Computed values

PET-OMat-S (machine-learned potential) gives K₂NaSbCl₆ in Fm3̄m, No. 225 a cell volume per atom of 31 Å3/atom. PBEsol gives Sc₅In₂N₇ in Immm, No. 71 (-2.4% uniaxial strain along [100]) a cell volume per atom of 11 Å3/atom. PBE+D3(BJ) predicts that ordered In₀.₂₅Ga₀.₇₅Se in P3m1, No. 156 (-0.5% biaxial strain in the (0001) plane) has a cell volume per atom of 25 Å3/atom. SevenNet-0 (machine-learned potential) gives ordered In₀.₅Al₀.₅Sb in P3m1, No. 156 (+2.4% biaxial strain in the (0001) plane) a cell volume per atom of 34 Å3/atom. optB88-vdW predicts that tetragonal BiOBr in P4/nmm (+0.75% uniaxial strain along [100]) has a cell volume per atom of 22 Å3/atom. Measurements on unstrained BiOBr (P4/nmm) find a volume of 20.64 Å³/atom (diffraction). PBEsol gives half-Heusler ScPdSb a cell volume per atom of 21 Å3/atom. PBEsol predicts that BaAgAs in P6₃/mmc, No. 194 has a cell volume per atom of 27 Å3/atom. Measurements on it find a volume of 27.32 Å³/atom (diffraction). PBEsol gives IrRhPd₂ in C2/m, No. 12 a cell volume per atom of 14 Å3/atom. PBE predicts that Sc₂Al₂BN₅ in R3m, No. 160 has a cell volume per atom of 11 Å3/atom. MACE-MPA-0 (machine-learned potential) predicts that ordered Hf₀.₅Ti₀.₅O₂ in Pnc2, No. 30 (+2.4% biaxial strain in the (001) plane) has a cell volume per atom of 12 Å3/atom. SevenNet-l3i5 (machine-learned potential) predicts that Cs₂ZnS₂ in Ibam, No. 72 (+3% biaxial strain in the (001) plane) has a cell volume per atom of 35 Å3/atom. PBE predicts that ordered Cd₀.₅Hg₀.₅Se in P4̄m2, No. 115 has a cell volume per atom of 30 Å3/atom. PBEsol predicts that CSi₃ in P3m1, No. 156 (at 1.5 GPa) has a cell volume per atom of 15 Å3/atom. PBE predicts that ordered Mg₀.₅Zn₀.₅O in Cm, No. 8 (P3m1 order) has a cell volume per atom of 12 Å3/atom. MACE-MPA-0 (machine-learned potential) predicts that NaBiS2 in Fdd2 has a cell volume per atom of 25 Å3/atom. PBEsol gives BaAl₂PbO₆ in P4/mmm, No. 123 (at 1.5 GPa) a cell volume per atom of 11 Å3/atom. PBEsol gives rutile MoO₂ in P4₂/mnm, No. 136 a cell volume per atom of 11 Å3/atom. Measurements on it find a volume of 11.02 Å³/atom (diffraction). PBE+D3(BJ) gives ZnSiN₂ in P6̄m2, No. 187 a cell volume per atom of 12 Å3/atom. PET-OMAD-S (machine-learned potential) predicts that InGaAlP₃ in P3m1, No. 156 (+1.5% biaxial strain in the (11-20) plane) has a cell volume per atom of 22 Å3/atom. Stillinger-Weber (force field) predicts that Cd₄Hg₂SSe₅ in P3m1, No. 156 (-1% uniaxial strain along [0001]) has a cell volume per atom of 27 Å3/atom. SevenNet-0 (machine-learned potential) gives ordered Si₀.₅Ge₀.₂₅Sn₀.₂₅ in P3m1, No. 156 (+1% biaxial strain in the (0001) plane) a cell volume per atom of 25 Å3/atom. r2SCAN gives LuScSi₂O₇ in C2, No. 5 (+2.4% biaxial strain in the (100) plane) a cell volume per atom of 12 Å3/atom. MACE-MPA-0 (machine-learned potential) predicts that ScSi₂TaO₈ in I4̄m2, No. 119 has a cell volume per atom of 11 Å3/atom. PET-OMat-S (machine-learned potential) gives MnOsPtGa in F4̄3m, No. 216 (remark: not the ground state) a cell volume per atom of 14 Å3/atom.